r2SCAN run on FeCrTeO6 in P-421m, (110) face finished: surface energy = 1.06 J/m2
r2SCAN run on Ag6Au3In in P21/m finished: formation energy = -0.06 eV/atom
HSE06 run on calcium pyrovanadate (Ca2V2O7) in P-1 finished: computed band gap = 4.97 eV
PBEsol+U, on the structure from r2SCAN+U run on Zn2CoTeO6 in C2/c finished: electronic permittivity = 4.57
r2SCAN run on CaNb4O6 in P4/mmm finished: density = 6.07 g/cm³, energy above competing phases = 94 meV/atom, cohesive energy = 6.65 eV/atom, states at Fermi level = 0.20 per eV per atom
r2SCAN run on Ag2Al2SeS3 in C2 finished: lattice thermal conductivity in its best direction at 300 K by the Boltzmann equation in r2SCAN = 0.97 W/(m K)
a learned potential, harmonic, on a structure that the potential relaxed and DFT didn't run on Ti3Os2Zn in P4/mmm, element: Ti finished: lowest optical phonon at Γ (negative if imaginary) by a learned potential = 110 cm⁻¹, highest phonon at Γ without the LO shift by a learned potential = 354 cm⁻¹, lowest phonon among the waves that double the cell (negative if imaginary) by a learned potential = 56 cm⁻¹, most imaginary phonon (negative, or 0 if there is none) by a learned potential = 0 cm⁻¹, top of the phonon spectrum by a learned potential = 368 cm⁻¹, mean phonon frequency by a learned potential = 205 cm⁻¹
r2SCAN, for the best-conducting or the mean polarisation run on La3PTe2 in C2/m finished: energy of the lowest plasmon for the best-conducting or the mean polarisation = 1.54 eV
the Bethe-Salpeter equation (on r2SCAN's bands) run on TiGeO4 in Cmmm finished: binding energy of the lowest singlet exciton by the Bethe-Salpeter equation = 0.282 eV, height of the lowest singlet exciton above the lowest triplet = 10.8 meV, separation of the lowest singlet from the first that isn't dark = 219 meV
r2SCAN run on Nb2VCo3 in P63/mmc, (11-21) face finished: surface energy = 2.97 J/m2
r2SCAN run on Ba2S3 in P21/c finished: volume = 30.8 Å³/atom
r2SCAN+U run on ZnV2O4 in I41/a finished: lowest optical vibration = 169 cm⁻¹
the free ion's multiplets run on Sm2PdAs2 in P63/mmc finished: free f ion's effective moment at 300 K = 1.6 μB
r2SCAN+rVV10 run on antiperovskite La3AlN in Pm-3m finished: volume = 26.2 Å³/atom
r2SCANh run on Na4SnO4 in P-1 finished: magnetic moment = 0.00 μB/atom
r2SCAN+U run on YMn2O5 in Pbam finished: formation energy = -2.67 eV/atom
r2SCAN+rVV10 run on Li2MgH4 in Pbam finished: formation energy = -0.37 eV/atom
a photodiode's simulation (drift-diffusion, with HSE06's gap and AMSET on r2SCAN's bands) run on γ-Y2Si2O7 in P21/c (remark: for evenly absorbed light, since the calculation absorbs none) finished: photodiode bandwidth = 0.47 GHz, saturation current density = 119.8 A/cm²
Meep, on r2SCAN run on FeB-type MnB in Pnma finished: wire-grid extinction ratio at 248 nm = 33.8 dB, wire-grid transmittance at 248 nm = 45 %
r2SCAN run on Nb2Cr2C3 in C2/m, (101) face finished: work function = 3.81 eV
r2SCAN run on AuGeTe in Pmn21 finished: volume = 26.8 Å³/atom
DD-r2SCANH with spin-orbit coupling run on α-gallium nitride finished: computed band gap = 3.68 eV [observed: band gap 3.4 eV (bulk)]
Boltzmann equation in r2SCAN run on Ga7AlSb8 in F-43m finished: ratio of the best direction's lattice thermal conductivity to the worst's at 300 K by the Boltzmann equation in r2SCAN = 1.00, lattice thermal conductivity in its worst direction at 300 K by the Boltzmann equation in r2SCAN = 35.86 W/(m K), mean width of the phonons, as a share of their frequency, at 300 K by the Boltzmann equation in r2SCAN = 0.50 %, mean lattice thermal conductivity in r2SCAN at 300 K = 35.9 W/(m K)
HSE06 run on Al4SiC4 in Pnma finished: computed least direct gap = 2.07 eV, density = 3.05 g/cm³, energy above competing phases = 32 meV/atom [observed: Al4SiC4 (hexagonal, P63mc): density 3.03 g/cm³; Al4SiC4 (hexagonal wurtzite-type Al4SiC4, P63mc): smallest direct gap 3.2 eV (phase modulated spectroscopic ellipsometry)]